First-principles data

Formula & Symmetry & experiment & Theory & Remark & ΔE$_f$ [eV per atom] \\
\hline
trigonal Sn$_3$Si$_5$ & P3m1 & - & DFT-PBEsol & - & 0.16 \\
tetragonal AgScV$_2$O$_6$ & P4/mmm & - & rSCAN & doubtful: it includes the strain energy of another functional's geometry & -2.37 \\
tetragonal LuNi$_2$B$_2$Ge & I4/mmm & - & r²SCAN+rVV10 & doubtful: it includes the strain energy of another functional's geometry & -0.12 \\
Ru3MnO8 & C2/m & - & DFT-PBE & - & -1.18 \\
L12 Fe$_3$Al & Pm$\bar{3}$m & Fe3Al (Fm-3m): formation enthalpy = -78 kJ/mol (assessed experimental data) & DFT-PBE & - & -0.20 \\
AuCuInBi & P3m1 & - & PET-OMat-S (machine-learned potential) & - & -0.05 \\
hexagonal Sc$_2$AgTiN$_4$ & P$\bar{6}$m2 & - & vdW-DF-C09 & doubtful: it includes the strain energy of another functional's geometry & -1.41 \\
cubic CuCo$_5$Se$_8$ & F$\bar{4}$3m & - & DFT-PBEsol & - & -0.34 \\
monoclinic Bi$_5$SbSe$_4$Te$_5$ & Cm & - & DFT (LDA) & - & -0.25 \\
orthorhombic Pb$_2$CaFeO$_4$ & Pmmm & - & DFT-PBE & doubtful: it includes the strain energy of another functional's geometry & -1.23 \\
cubic Y$_3$GaC & Pm$\bar{3}$m & - & PW91 & doubtful: it includes the strain energy of another functional's geometry & -0.55 \\
tetragonal Pb$_5$S$_3$Te$_2$ & I$\bar{4}$m2 & - & DFT (LDA) & doubtful: it includes the strain energy of another functional's geometry & -0.18 \\
AuCuCd2Si2 & F222 & - & vdW-DF & - & 0.25 \\
tetragonal Rb$_5$PBr$_2$ & P4/mmm & - & PET-MAD-S 1.6 (machine-learned potential) & - & -1.05 \\
rhombohedral MgSnSb$_2$ & R3m & - & DFT (LDA) & - & -0.06 \\
orthorhombic Nb$_2$WMoS$_8$ & Pmm2 & - & rev-vdW-DF2 & - & -1.10 \\